DFT results

Sb2AsS2 in C2/m was studied in r2SCAN+rVV10, where its theoretical widest DOS gap near the Fermi level E_F equals 0.354 eV and its theoretical E_LUMO − E_HOMO equals 0.354 eV.
Nitrogen at the oxygen position in rhombohedral La₂O₃ in R3̄c (substitution level 1/18) was studied in MN15 (remark: doubtful), where its theoretical widest DOS gap near the Fermi level E_F equals 4.250 eV. In the lab, undoped La2O3 (P-3m1) shows a band gap of 6.0 eV.
Within evGW@r2SCAN, cobalt at the aluminum position (6-fold site) in mullite-type Al₄Bi₂O₉ (substitution level 1/8) is found to have a theoretical widest DOS gap near the Fermi level E_F of 4.632 eV and a theoretical E_LUMO − E_HOMO of 4.632 eV.
Within hybrid DFT (HSE06), Sr8AuAs5 in I-4 is found to have a theoretical widest DOS gap near the Fermi level E_F of 1.489 eV and a theoretical E_LUMO − E_HOMO of 1.489 eV.
Within N12-SX, trigonal CdCrO₆I in P312 (remark: not the ground state) is found to have a theoretical widest DOS gap near the Fermi level E_F of 2.329 eV, a theoretical E_LUMO − E_HOMO of 2.329 eV and a maximum atom-resolved spin moment of 2.720 Bohr magnetons.
Within hybrid DFT (HSE06), monoclinic RuOsP₄ in P2/m is found to have a theoretical widest DOS gap near the Fermi level E_F of 1.200 eV and a theoretical E_LUMO − E_HOMO of 1.200 eV.
tetragonal Al₂Ga₂In₃As₇ in I4̄m2 was studied in hybrid DFT (HSE06), where its theoretical widest DOS gap near the Fermi level E_F equals 1.096 eV and its theoretical E_LUMO − E_HOMO equals 1.096 eV.
Within CAM-B3LYP, germanium at the niobium position in fergusonite NbLaO₄ (substitution level 1/4) (remark: doubtful: the cell isn't fully relaxed) is found to have a theoretical widest DOS gap near the Fermi level E_F of 5.746 eV, a theoretical E_LUMO − E_HOMO of 1.732 eV, a total spin magnetic moment of the cell of 1 Bohr magnetons and a maximum atom-resolved spin moment of 0.368 Bohr magnetons. In experiments on NbLaO4 (C2/c), the optical gap is 4.35 eV (from a fit that allows for excitons, at an unstated temperature, by diffuse reflectance, on a powder).
Within GFN1-xTB (tight binding), hexagonal MoW₂SnS₈ in P6̄m2 is found to have a theoretical widest DOS gap near the Fermi level E_F of 0.257 eV and a theoretical E_LUMO − E_HOMO of 0.257 eV.
Within r2SCANh+SOC, neutral antisite gold on the potassium sublattice in orthorhombic AuKRbP in Ama2 (supercell of 32 atoms) is found to have a theoretical widest DOS gap near the Fermi level E_F of 1.602 eV and a theoretical E_LUMO − E_HOMO of 1.602 eV.
A two-dimensional structure of Zr₆S₃Se₈Cl (dopant pair: middle) was studied in hybrid DFT (HSE06) (remark: doubtful: the k-mesh, or the interpolation on it, may be too coarse), where its theoretical widest DOS gap near the Fermi level E_F equals 1.030 eV.
Se substituting for Br in a sheet of Sc2O2ClBr (1 in 4) was studied in r2SCAN+D3(BJ), where its theoretical widest DOS gap near the Fermi level E_F equals 2.087 eV and its theoretical E_LUMO − E_HOMO equals 0.656 eV.
Lithium at the gallium position (site 2 of 3) in rhombohedral Ga₇Te₁₀ in R32 (substitution level 1/14) was studied in hybrid DFT (HSE06), where its theoretical widest DOS gap near the Fermi level E_F equals 1.650 eV and its theoretical E_LUMO − E_HOMO equals 1.650 eV.
Within hybrid DFT (HSE06), the neutral bismuth self-interstitial in rhombohedral BiCa₂SbO₆ in R3 (supercell of 40 atoms) is found to have a theoretical widest DOS gap near the Fermi level E_F of 1.299 eV and a theoretical E_LUMO − E_HOMO of 0.000 eV.
The neutral sulfur vacancy (site 2 of 5) in monoclinic Zn₇MgS₅Se₃ in Cm (supercell of 32 atoms) was studied in DFT (r2SCAN), where its theoretical widest DOS gap near the Fermi level E_F equals 2.054 eV and its theoretical E_LUMO − E_HOMO equals 2.054 eV.
Within DFT-PBEsol, selenium at the phosphorus position in monoclinic Al₄InPAs₄ in Cm (substitution level 1/5) is found to have a theoretical widest DOS gap near the Fermi level E_F of 1.270 eV and a theoretical E_LUMO − E_HOMO of 0.000 eV.
Within hybrid DFT (HSE06), a neutral Sr vacancy in Sr2ScRuO6 in C2/m (30-atom cell) (remark: not the ground state; doubtful) is found to have a theoretical widest DOS gap near the Fermi level E_F of 0.550 eV, a theoretical E_LUMO − E_HOMO of 0.000 eV, a total spin magnetic moment of the cell of 3 Bohr magnetons and a maximum atom-resolved spin moment of 1.801 Bohr magnetons.
monoclinic Bi₆S₁₁I in C2/m (dopants on nearby sites) was studied in PBEsol+D3(BJ), where its theoretical widest DOS gap near the Fermi level E_F equals 1.201 eV and its theoretical E_LUMO − E_HOMO equals 1.201 eV.
Within hybrid DFT (HSE06), bromine at the iodine position (5-fold site) in tetragonal PtK₂I₆ in P4/mnc (substitution level 1/24) is found to have a theoretical widest DOS gap near the Fermi level E_F of 1.511 eV and a theoretical E_LUMO − E_HOMO of 1.511 eV. Measurements on undoped PtK2I6 (P4/mnc) find an optical gap of 1.36 eV (powder).
Within MS2, the neutral cadmium self-interstitial in monoclinic CdAgKS₂ in P2/c (supercell of 30 atoms) is found to have a theoretical widest DOS gap near the Fermi level E_F of 1.129 eV and a theoretical E_LUMO − E_HOMO of 1.129 eV. In the lab, undoped CdAgKS2 (alloy, P-3m1) shows a band gap of 1.92 eV (diffuse reflectance).
Within revM11, monoclinic WSrO₄ in C2/c is found to have a theoretical widest DOS gap near the Fermi level E_F of 11.93 eV and a theoretical E_LUMO − E_HOMO of 11.93 eV.
monoclinic Ge₁₁Si₅ in Cm was studied in hybrid DFT (HSE06), where its theoretical widest DOS gap near the Fermi level E_F equals 1.036 eV and its theoretical E_LUMO − E_HOMO equals 1.036 eV.
Within HSEsol, beryllium at the lead position in tetragonal PbSe₂ in I4/mcm (substitution level 1/8) is found to have a theoretical widest DOS gap near the Fermi level E_F of 0.336 eV and a theoretical E_LUMO − E_HOMO of 0.336 eV.
Within r2SCAN+D3(BJ), neutral antisite aluminum on the phosphorus sublattice (next to 4 Al) in monoclinic Al₃In₂P₂As₃ in Cm (supercell of 30 atoms) (remark: doubtful) is found to have a theoretical widest DOS gap near the Fermi level E_F of 0.700 eV.
Within DFT (r2SCAN), neutral antisite aluminum on the indium sublattice in tetragonal Al₂InBN₄ in P4̄2m (supercell of 32 atoms) is found to have a theoretical widest DOS gap near the Fermi level E_F of 2.801 eV and a theoretical E_LUMO − E_HOMO of 2.801 eV.
monoclinic HgMgSe₂ in P2₁/m was studied in DD-r2SCANH, where its theoretical widest DOS gap near the Fermi level E_F equals 1.495 eV and its theoretical E_LUMO − E_HOMO equals 1.495 eV.
Within RS-DDH, boron at the tin position in 4H-SnS₂ (substitution level 1/8) is found to have a theoretical widest DOS gap near the Fermi level E_F of 0.505 eV, a theoretical E_LUMO − E_HOMO of 0.000 eV, a total spin magnetic moment of the cell of 1 Bohr magnetons and a maximum atom-resolved spin moment of 0.223 Bohr magnetons. In experiments on undoped SnS2 (4-layer polytype, P63mc), the band gap is 2.22 eV (optical absorption).
The neutral beryllium self-interstitial in tetragonal ZnBeSe₂ in P4̄m2 (supercell of 32 atoms) was studied in hybrid DFT (HSE06), where its theoretical widest DOS gap near the Fermi level E_F equals 1.532 eV and its theoretical E_LUMO − E_HOMO equals 1.153 eV.
Within hybrid DFT (HSE06), N substituting for O in MgHOF in Pnma (1 in 8) is found to have a theoretical widest DOS gap near the Fermi level E_F of 2.892 eV, a theoretical E_LUMO − E_HOMO of 2.892 eV, a total spin magnetic moment of the cell of 1 Bohr magnetons and a maximum atom-resolved spin moment of 0.588 Bohr magnetons.
Within optB86b-vdW, quartz-type GeO₂ is found to have a theoretical widest DOS gap near the Fermi level E_F of 3.542 eV and a theoretical E_LUMO − E_HOMO of 3.542 eV. In experiments on GeO2 (P3121), the band gap is 6.6 eV (hexagonal, quartz type).
The neutral zirconium vacancy in a sheet of ZrS₂Br₂ (supercell of 30 atoms) was studied in HISS, where its theoretical widest DOS gap near the Fermi level E_F equals 2.553 eV and its theoretical E_LUMO − E_HOMO equals 0.229 eV.
Within HSE06+D3(BJ), P substituting for S (4-fold site) in Bi2OS2 in Cmme (1 in 12) (remark: doubtful: a missing or small moment may come from starting with too little spin, or none) is found to have a theoretical widest DOS gap near the Fermi level E_F of 0.835 eV, a theoretical E_LUMO − E_HOMO of 0.000 eV, a total spin magnetic moment of the cell of 0.000 Bohr magnetons and a maximum atom-resolved spin moment of 0.000 Bohr magnetons. Measurements on undoped Bi2OS2 (tetragonal layered, CeOBiS2 type, P4/nmm) find a band gap of 0.99 eV (powder, diffuse reflectance).